DFT results

According to rev-vdW-DF2, SiBi4Te7 in P-3m1 (-0.75% (0001) biaxial strain) has a volume of 32.7 Å³/atom. In the lab, CH4N2O (P-421m) at ambient pressure shows an optical gap of 6.18 eV (optical data). According to HISS, CH4N2O in P-42_1m (under an applied pressure of 3 GPa) has a calculated smallest direct gap of 7.639 eV and a hole mass (harmonic mean over directions) of 3.904 m_e. At the DFT-r2SCAN level, ordered Fe3Si0.5Ge0.5 in P4/mmm (FM spin arrangement) shows a calculated band gap of 0.00 eV. At the DFT-HSE06 level, Ba2ScBiO6 in R-3 shows a calculated smallest direct gap of 3.661 eV.